Simulation summary

SrGeP2O8 (space group No. 12), (001)-plane biaxial strain: +2.4% by HSE06 => strong-absorption onset (α = 10 μm⁻¹) 7.189 eV, reflectivity at 589 nm 5.792 %, refractive index at 589 nm 1.634, k (589 nm) 0.000, refractive index at 193 nm 1.835, k (193 nm) 0.005
strontium manganese niobium oxide (Sr2MnNbO6) (space group No. 225), initial space group: Fm-3m by LAK (remark: doubtful: it includes the strain energy of another functional's geometry) => formation energy per atom -2.95 eV/atom
Ti5Ga2N3 (space group R-3m), at 2 GPa by PBEsol => average volume per atom 11.9 Å3/atom
HfTa2VO8 (space group C222), at 6 GPa by HSE06 => largest local magnetic moment (spin contribution) 2.490 μ_B
ordered Sn0.5Si3.5C (space group No. 8), (001)-plane biaxial strain: +0.8% by MACE-MPA-0 (machine-learned potential) => strain-induced change in total energy 0.887 meV per atom, avg. in-plane stress (+ = tension) 1.025 GPa
indium tantalum oxide (InTaO4) (space group No. 63), (001)-plane biaxial strain: -0.8% by r²SCAN => electron band mass 0.57 mₑ
calcium lead hafnium oxide (CaPb2Hf3O9) (space group No. 65), at 3 GPa by PBEsol => electron band mass 0.55 mₑ
cubic quadruple perovskite LaMn7O12 by PBEsol => total magnetic moment per atom 1.37 μ_B/atom [lab value: LaMn7O12 (C2/m): net moment = 0.2 μB/atom (a remanent moment, at a low temperature, by magnetisation measurements, on a polycrystal)]
intermetallic CrMn8 (space group No. 139) by PET-OMat-S (machine-learned potential) => average volume per atom 11.0 Å3/atom
intermetallic MnCu2Zn (space group No. 123) by MACE-MPA-0 (machine-learned potential) (remark: doubtful: it relaxed to a cell whose proportions differ from the given one's by over 8%) => average volume per atom 13.2 Å3/atom
Cs3MoO3H3 (space group No. 146) by PET-MAD-S 1.6+D3(BJ) (machine-learned potential) => average volume per atom 19.9 Å3/atom
21R-SiC, under +6.75% shear between [1-100] and [11-20] by r²SCAN => hole effective mass (harmonic mean over directions) 0.603 mₑ, strain-induced change in total energy 30.44 meV per atom, shear stress 13.97 GPa [lab value: unstrained SiC (4H, P63mc): hole mass = 1 m_e (300 K)]
NbCu3Al8 (space group C222), at 12 GPa by WC => DOS near EF (about ±0.4 eV) 0.330 states/eV per atom
C12H12CrO6 (space group No. 146), at 1.5 GPa by RS-DDH => calculated lowest direct bandgap 5.773 eV
molybdenum indium carbide (Mo2In2C) (space group No. 194), (0001)-plane biaxial strain: -1% by BEEF-vdW => calculated E_gap 0.00 eV
intermetallic Sc3Ni2Cu (space group No. 164), -2.4% (0001) biaxial strain, out-of-plane dimension fixed by vdW-DF3-opt1 => DOS near EF (about ±0.4 eV) 0.704 states/eV per atom
LuInOSe2 (space group No. 129) by TM => electron band mass 0.16 mₑ
Be8CoIrAl2 (space group P-4m2), -0.5% uniaxial strain along [100] by r²SCAN => lattice constant c 12.04 Å, mass density 5.758 g/cm^3, ⟨dNN⟩ 2.227 Å, smallest first-neighbour distance of aluminum 2.455 Å, maximum first-shell bond length around aluminum 2.640 Å, mean transverse normal strain 0.062 %
sodium chromium fluoride (Na3CrF6) (space group No. 163) by PBE0 => largest local magnetic moment (spin contribution) 2.855 μ_B
intermetallic TiPt2Al (space group No. 123) by LAK => DOS near EF (about ±0.2 eV) 0.718 states/eV per atom, Fermi-surface average of vF 3.650 10⁵ m/s
magnesium cadmium zinc selenide (Mg2Cd2ZnSe5) (space group No. 1), using the Mg2Cd2ZnS5 cell parameters by B1WC => calculated E_gap 2.80 eV
indium ruthenium phosphide (InRu2P) (space group No. 63) by PBEsol => formation energy per atom -0.35 eV/atom
C5H5NO3 (space group No. 62), at 1 GPa by Hartree-Fock => calculated E_gap 11.65 eV
sodium manganese tin selenide (Na2MnSnSe4) (space group No. 82), under uniaxial strain of +2.4% in the [001] direction by HSE06 => calculated E_gap 2.24 eV
lithium sodium bismuth selenide (LiNaBi2Se4) (space group No. 10) by GW (G₀W₀@r2SCAN) => calculated lowest direct bandgap 1.841 eV
SiF4 (space group No. 217) by HSE06+D3 => isotropic Poisson ratio (VRH) 0.305
intermetallic LaGa2 (space group No. 227) by SevenNet-l3i5 (machine-learned potential) => Hill shear modulus 9.05 GPa, isotropic Young's modulus in the Voigt–Reuss–Hill (VRH) scheme 25.79 GPa, elastic tensor component C11 84.80 GPa, elastic tensor component C12 43.43 GPa, elastic tensor component C44 4.81 GPa, isotropic Poisson ratio (VRH) 0.425
intermetallic GdNb2Al4 (space group No. 139) by r²SCAN => average volume per atom 18.6 Å3/atom
MnPt4Cd3 (space group Pmmm) by MACE-MPA-0 (machine-learned potential) => K0 146 GPa
V2CrIr2CuGa2 (space group P-4m2), on the lattice of Ti2CrIr2CuGa2 by v2-sregTM => DOS near EF (about ±0.2 eV) 0.467 states/eV per atom
C3H12GaN (space group R3m) by LDA => calculated lowest direct bandgap 5.437 eV
ordered Zr0.5Ti0.5O2 (space group No. 47) by PBEsol => hole effective mass (harmonic mean over directions) 2.244 mₑ